Calculated properties

trigonal ordered Mg$_{0.5}$Zn$_{0.5}$Se (No. 156), +2.4% biaxial strain in (0001), no Poisson relaxation by HSE06 -> theoretical bandgap energy 2.4 eV
hexagonal ordered Mg$_{0.5}$Zn$_{0.5}$O (No. 187) by GW (G0W0@LDA) -> theoretical bandgap energy 3.4 eV [lab value: Mg0.5Zn0.5O (alloy, P63mc): band gap = 4.5 eV (film)]
trigonal ordered HfS$_{1.5}$Se$_{0.5}$ (No. 156), +3% biaxial strain in (0001), no Poisson relaxation by rev-vdW-DF2 -> theoretical bandgap energy 0.9 eV
rocksalt NaBr (No. 225), [001] axis strained uniaxially by +1% by PBEsol+D3(BJ) -> theoretical bandgap energy 4.2 eV [lab value: unstrained NaBr (rock-salt, Fm-3m): band gap = 7.5 eV (approximate)]
alpha-CsCl by GW (G0W0@PBE) -> theoretical bandgap energy 7.5 eV [lab value: band gap = 8.3 eV (CsCl type, mostly low-temperature values)]
monoclinic GaAl$_{2}$N$_{3}$ (No. 8) by HSE06@PBE -> theoretical bandgap energy 4.5 eV [lab value: GaAl2N3 (alloy, P63mc): band gap = 4.87 eV (film, optical transmittance and reflectance)]
Sc2InYN4 (P2/m) by HSE06 -> theoretical bandgap energy 1.9 eV
4H-SiC (No. 186), -3.6% biaxial strain parallel to (0001) by HSE06@PBE -> theoretical bandgap energy 2.8 eV [lab value: unstrained SiC (4H, P63mc): band gap = 3.26 eV (300 K)]
2H-AlN, +3.6% shear deformation between [0001] and [11$\bar{2}$0] by PBE -> theoretical bandgap energy 4.2 eV [lab value: unstrained AlN (adamantine, P63mc): band gap = 6.2 eV (300 K)]
orthorhombic ordered Mg$_{0.25}$Zn$_{0.75}$O (No. 25), under 10 GPa by HSE06@PBE -> theoretical bandgap energy 3.2 eV [lab value: Mg0.25Zn0.75O (alloy, P63mc): band gap = 3.83 eV (film, optical absorption)]
tetragonal Ti$_{3}$Ga (No. 139) by LDA -> theoretical bandgap energy 0.0 eV
Ga2Al2AsSb3 (P-4m2) by r2SCAN -> theoretical bandgap energy 0.8 eV
CuAu-ordered Ga$_{0.5}$Al$_{0.5}$As (No. 115) by GW (G0W0@PBE) -> theoretical bandgap energy 1.9 eV
VHf2TaO8 (Cmm2) by r2SCAN -> theoretical bandgap energy 0.7 eV
monoclinic Ni$_{3}$Sn$_{2}$Bi$_{2}$ (No. 12), -3% biaxial strain in (010), no Poisson relaxation by r2SCAN -> theoretical bandgap energy 0.0 eV
trigonal Cd$_{4}$Zn$_{2}$S$_{5}$Te (No. 156), under 1 GPa by PBE -> theoretical bandgap energy 0.3 eV
tetragonal Cs$_{4}$F$_{2}$ICl (No. 128) by PBE0@PBE -> theoretical bandgap energy 5.7 eV
In2GaAlN4 (P3m1) by HSE06@PBE -> theoretical bandgap energy 1.5 eV
orthorhombic W$_{2}$MoSi$_{6}$ (No. 21), +0.5% biaxial strain parallel to (001) by PBE0 -> theoretical bandgap energy 1.0 eV
trigonal CaH$_{2}$O$_{2}$ (No. 164), +1.5% biaxial strain parallel to (0001) by PBE0 -> theoretical bandgap energy 6.6 eV
orthorhombic LuGaPAs (No. 25), +1.6% biaxial strain parallel to (010) by PBE0@PBE (remark: doubtful: the step to a band edge, which was taken from another method's bands, may not hold here) -> theoretical bandgap energy 1.6 eV
monoclinic ordered SnS$_{0.5}$Se$_{0.25}$Te$_{0.25}$ (No. 6), using the Ge$_{4}$S$_{2}$SeTe cell parameters by rev-vdW-DF2 -> theoretical bandgap energy 0.0 eV
rhombohedral AgAu$_{3}$O$_{2}$ (No. 166) by PBE+U+D3(BJ) -> theoretical bandgap energy 0.8 eV
rhombohedral In$_{6}$WO$_{12}$ (No. 148) by LDA -> theoretical bandgap energy 2.1 eV